Calculated properties

Q: What does TM give for the (110) surface of BeCu [Pm-3m] (9.4 Å film)?
A: The WF is 5.21 eV.

Task: estimate the r²SCAN result for neutral Ge$_{Ni}$ in nickel digermanide [Fm$\bar{3}$m] (24 atoms/cell).
Answer: D(E) averaged from about 0.4 eV below to about 0.4 eV above E$_{F}$ 0.358 states/eV per atom

Task: estimate the r²SCAN result for a (010)-oriented Ga$_{3}$Al$_{2}$PAs$_{4}$ surface [Cm] (slab thickness = 6.0 Å).
Answer: E$_{vac}$ − E$_{CBM}$ 4.87 eV

Q: What does GAM give for a (100)-oriented AgNbSe3 surface [Cmcm, #63] (3.5 Å thin film)?
A: The E$_{vac}$ − E$_{CBM}$ is 4.83 eV.

Task: estimate the PBEsol result for FeNi$_{3}$B$_{2}$ [Fmm2].
Answer: a-axis lattice constant 4.172 Å, b-axis length 7.029 Å, c-axis length 6.990 Å, crystal density 8.217 g/cc, mean NN distance 2.107 Å and average distance d$_{avg}$ from Fe to the 15 nearest atoms 2.446 Å

Task: estimate the r²SCAN result for Ta$_{4}$InC$_{2}$As [P$\bar{6}$m2].
Answer: a-axis lattice constant 3.244 Å and c-axis length 13.08 Å

Task: estimate the OFR2 result for Sc substituting for Ca in CaCu3S3 [R-3] (1 in 8).
Answer: D(E) averaged from about 0.4 eV below to about 0.4 eV above E$_{F}$ 0.637 states/eV per atom

Task: estimate the HSE06 result for neutral Au$_{La}$ in Ba$_{3}$LaAu$_{4}$ [P4/mmm] (32 atoms/cell).
Answer: D(E) averaged from about 0.4 eV below to about 0.4 eV above E$_{F}$ 0.652 states/eV per atom

Task: estimate the TM result for Sc6Zr2O [C2/m].
Answer: D(E) averaged from about 0.2 eV below to about 0.2 eV above E$_{F}$ 1.486 states/eV per atom

Q: What does mTASK give for Se$_{P}$ in silver orthothiophosphate [Pmn2$_{1}$] (sublattice concentration 1/4)?
A: The calculated maximum gap around the Fermi energy is 1.912 eV and the calculated gap between the highest occupied and lowest unoccupied levels is 0.000 eV.
When undoped Ag3PS4 (Pmn21) is measured, the band gap is 2.43 eV (powder, diffuse reflectance).

Task: estimate the r²SCAN result for the (001) surface of GdVO4 [I41/a] (5.6 Å film).
Answer: specific surface energy 0.79 J/m2

Task: estimate the HISS result for a 2D sheet of PtSn$_{2}$Nb$_{2}$S$_{10}$ [Cm] (N = 2 layers).
Answer: IP 6.16 eV

Q: What does r²SCAN give for a (10$\bar{1}$0)-oriented Ti$_{5}$Co surface [P6$_{3}$/mmc] (slab thickness = 9.4 Å)?
A: The D(E) averaged from about 0.2 eV below to about 0.2 eV above E$_{F}$ is 1.033 states/eV per atom.

Task: estimate the r²SCAN result for a (0001)-oriented trigonal bismuth(III) fluoride surface (slab thickness = 3.6 Å).
Answer: E$_{vac}$ − E$_{CBM}$ 4.40 eV

Q: What does HSE06 give for the (001) surface of Rb [I4/mmm] (5.3 Å film)?
A: The calculated VBM–CBM gap is 0.00 eV.
In the lab, bulk Rb (phase not stated) shows a band gap of 0 eV (a metal, no gap).

Task: estimate the optB88-vdW result for a (110)-oriented TiPtCuAl surface [F$\bar{4}$3m] (slab thickness = 6.5 Å) (remark: doubtful: it includes the strain energy of another functional's geometry).
Answer: specific surface energy 1.76 J/m2

Q: What does BEEF-vdW give for Cs2PbCl2Br2 [I4/mmm]?
A: The cell volume per atom is 44.1 Å³ per atom.

Q: What does r²SCAN+D3(BJ) give for a (110)-oriented YbGa surface [Pm$\bar{3}$m] (slab thickness = 12.4 Å)?
A: The WF is 3.36 eV.

Q: What does PBEsol give for a (110)-oriented RuCo$_{4}$Ni$_{3}$ surface [Pmm2] (slab thickness = 4.1 Å)?
A: The specific surface energy is 2.42 J/m2.

Q: What does rSCAN give for a 2D sheet of silicon(IV) selenide [P$\bar{4}$m2] (N = 2 layers)?
A: The E$_{vac}$ − E$_{CBM}$ is 3.70 eV.

Q: What does r²SCAN give for a (110)-oriented Mn$_{2}$FePtNi$_{2}$ surface [P4mm] (slab thickness = 3.8 Å)?
A: The net magnetic moment μ is 2.27 μB/atom.

Task: estimate the PBEsol result for the (11-20) surface of CoCuAl3 [R3m] (8.2 Å film).
Answer: net magnetic moment μ 0.24 μB/atom

Q: What does MS2 give for Cu$_{Au}$ (next to 7 Al) in CoAu$_{3}$Al$_{6}$ [P3m1] (sublattice concentration 1/12)?
A: The D(E) averaged from about 0.4 eV below to about 0.4 eV above E$_{F}$ is 0.232 states/eV per atom.

Task: estimate the HSEsol result for a (101)-oriented ordered TiIn$_{0.8}$Al$_{0.2}$ surface [P4/mmm] (slab thickness = 5.8 Å).
Answer: calculated VBM–CBM gap 0.00 eV